DFT results

| crystal | symmetry | system | method | remark | result | measured |
|---|---|---|---|---|---|---|
| CrMn8 | I4/mmm, tetragonal | - | GGA-PBEsol | - | a-axis length 8.289 Å; unit-cell edge length c 2.765 Å; calculated density 8.590 g/cm3; average nearest-neighbor distance 2.379 Å | - |
| Al3Cu3Ni3NbTi2 | Imm2, orthorhombic | - | r2SCAN meta-GGA | - | a-axis length 4.190 Å; b lattice parameter 12.58 Å; unit-cell edge length c 5.963 Å; calculated density 6.723 g/cm3; average nearest-neighbor distance 2.541 Å; smallest first-neighbour distance of titanium 2.539 Å | - |
| InFe4Ti | F-43m, cubic | +0.8% isotropic strain within the (111) plane | GGA-PBEsol | doubtful | a-axis length 6.766 Å; calculated density 8.280 g/cm3; average nearest-neighbor distance 2.516 Å; smallest first-neighbour distance of indium 2.790 Å; maximum first-shell In–neighbour separation r_max 2.936 Å; out-of-plane strain normal to (111) -0.567 % | - |
| NaAlSnPbO6 | R3 | - | HSE06 hybrid DFT | - | a-axis length 5.282 Å; unit-cell edge length c 14.50 Å; calculated density 6.710 g/cm3; average nearest-neighbor distance 1.986 Å | - |
| Al5IrTa2 | C2/m, monoclinic | - | r2SCAN meta-GGA | - | a-axis length 9.781 Å; b lattice parameter 5.612 Å; unit-cell edge length c 5.521 Å; calculated density 9.083 g/cm3; average nearest-neighbor distance 2.760 Å; conventional-cell β 123.8 degrees | - |
| CoRuP2 | P21/m | +0.5% uniaxial strain along [010] | r2SCAN meta-GGA | - | a-axis length 5.189 Å; b lattice parameter 3.348 Å; unit-cell edge length c 5.786 Å; calculated density 7.334 g/cm3; average nearest-neighbor distance 2.260 Å; smallest first-neighbour distance of cobalt 2.226 Å | - |
| SnTiS4 | I-4, tetragonal | - | GGA-PBEsol | - | a-axis length 5.467 Å; unit-cell edge length c 10.14 Å; calculated density 3.230 g/cm3; average nearest-neighbor distance 2.288 Å | - |
| In4Al8Fe9 | P1, triclinic | - | GGA-PBEsol | - | a-axis length 6.319 Å; b lattice parameter 6.488 Å; unit-cell edge length c 7.937 Å; calculated density 6.519 g/cm3; average nearest-neighbor distance 2.471 Å; smallest first-neighbour distance of indium 2.545 Å | - |
| Cd2Zn4S5Te | P3 | -4.5% biaxial strain in the (0001) plane | r2SCAN meta-GGA | - | a-axis length 6.633 Å; unit-cell edge length c 6.743 Å; calculated density 5.005 g/cm3; average nearest-neighbor distance 2.355 Å; smallest first-neighbour distance of cadmium 2.490 Å; maximum first-shell Cd–neighbour separation r_max 2.770 Å | - |
| Pt5Yb | P6/mmm, hexagonal | +1.6% strain applied along the [0001] axis | r2SCAN meta-GGA | - | a-axis length 5.293 Å; unit-cell edge length c 4.462 Å; calculated density 17.62 g/cm3; average nearest-neighbor distance 2.734 Å; smallest first-neighbour distance of platinum 2.646 Å; maximum first-shell Pt–neighbour separation r_max 2.704 Å | - |
| CrLa2MgO6 | R-3, rhombohedral | - | r2SCAN meta-GGA | - | a-axis length 5.529 Å; unit-cell edge length c 13.29 Å; calculated density 6.371 g/cm3; average nearest-neighbor distance 2.028 Å; smallest first-neighbour distance of oxygen 1.915 Å; maximum first-shell O–neighbour separation r_max 2.031 Å | - |
| AlGa3Au2Ca2 | Cm, monoclinic | at 8 GPa | r2SCAN meta-GGA | - | a-axis length 10.04 Å; b lattice parameter 4.377 Å; unit-cell edge length c 6.565 Å; calculated density 8.181 g/cm3; average nearest-neighbor distance 2.659 Å; smallest first-neighbour distance of gold 2.585 Å | - |
| 1T-Nb2CS2 | - | at 1 GPa | r2SCAN+D3(BJ) | - | a-axis length 3.265 Å; unit-cell edge length c 8.484 Å; calculated density 5.554 g/cm3; average nearest-neighbor distance 2.331 Å; smallest first-neighbour distance of carbon 2.229 Å; maximum first-shell C–neighbour separation r_max 2.229 Å | Nb2CS2 (P-3m1) at ambient pressure: a = 3.269, c = 8.547 Å (diffraction) |
| AuTi4C2As | P-6m2, hexagonal | +4.5% strain applied along the [11-20] axis | r2SCAN meta-GGA | - | a-axis length 3.135 Å; unit-cell edge length c 12.63 Å; calculated density 7.313 g/cm3; average nearest-neighbor distance 2.264 Å; smallest first-neighbour distance of carbon 2.110 Å; maximum first-shell C–neighbour separation r_max 2.192 Å | - |
| InRh2Mn | P4/mmm, tetragonal | -1% isotropic strain within the (001) plane | r2SCAN meta-GGA | - | a-axis length 3.099 Å; unit-cell edge length c 6.292 Å; calculated density 10.32 g/cm3; average nearest-neighbor distance 2.676 Å; smallest first-neighbour distance of indium 2.744 Å; maximum first-shell In–neighbour separation r_max 3.146 Å | - |
| C6H4BrNO3 | P2_1/c, monoclinic | at 1 GPa | HSE06+D3 | - | a-axis length 6.943 Å; b lattice parameter 10.61 Å; unit-cell edge length c 9.688 Å; calculated density 2.127 g/cm3; average nearest-neighbor distance 1.215 Å; smallest first-neighbour distance of carbon 1.075 Å | - |
| Hf3SSeTe4 | P3m1, trigonal | +1.6% isotropic strain within the (0001) plane | r2SCAN+D3(BJ) | - | a-axis length 3.931 Å; unit-cell edge length c 19.50 Å; calculated density 7.363 g/cm3; average nearest-neighbor distance 2.768 Å; smallest first-neighbour distance of hafnium 2.571 Å; maximum first-shell Hf–neighbour separation r_max 2.893 Å | - |
| β-copper gallium oxide | - | - | HSE06 hybrid DFT | - | a-axis length 5.425 Å; b lattice parameter 6.578 Å; unit-cell edge length c 5.370 Å; calculated density 5.729 g/cm3; average nearest-neighbor distance 1.892 Å; smallest first-neighbour distance of copper 2.029 Å | a = 5.46, b = 6.61, c = 5.274 Å (293 K, diffraction, on the paper's own axes); CuGaO2 (R-3m): density 6.034 g/cm³ (X-ray) |
| Ni5Pt4 | I4/mmm, tetragonal | - | GGA-PBEsol | - | a-axis length 7.805 Å; unit-cell edge length c 3.716 Å; calculated density 15.75 g/cm3; average nearest-neighbor distance 2.515 Å | - |
| BaSrY2O5 | P1 | - | HSE06 hybrid DFT | - | a-axis length 12.21 Å; b lattice parameter 4.241 Å; unit-cell edge length c 7.026 Å; calculated density 5.349 g/cm3; average nearest-neighbor distance 2.309 Å | - |
| NbS2 | - | sheet | r2SCAN meta-GGA | - | a-axis length 3.392 Å; average nearest-neighbor distance 2.478 Å; geometric thickness (center to center of the outermost atoms) 3.037 Å; smallest first-neighbour distance of sulfur 2.478 Å; maximum first-shell S–neighbour separation r_max 2.478 Å | - |
| Rb2TiF5 | P4/mmm | - | r2SCAN meta-GGA | - | a-axis length 6.237 Å; unit-cell edge length c 3.980 Å; calculated density 3.365 g/cm3; average nearest-neighbor distance 2.214 Å | - |
| ZrCdN2 | I4_1/amd, tetragonal | +0.5% strain applied along the [001] axis | HSE06 hybrid DFT | - | a-axis length 4.537 Å; unit-cell edge length c 10.04 Å; calculated density 7.447 g/cm3; average nearest-neighbor distance 2.228 Å; smallest first-neighbour distance of nitrogen 2.208 Å; maximum first-shell N–neighbour separation r_max 2.288 Å | - |
| C2H8ClN5O | P-1, triclinic | -4.5% strain applied along the [001] axis | r2SCAN+D3(BJ) | - | a-axis length 6.275 Å; b lattice parameter 6.215 Å; unit-cell edge length c 8.360 Å; calculated density 1.594 g/cm3; average nearest-neighbor distance 1.138 Å; smallest first-neighbour distance of nitrogen 1.017 Å | - |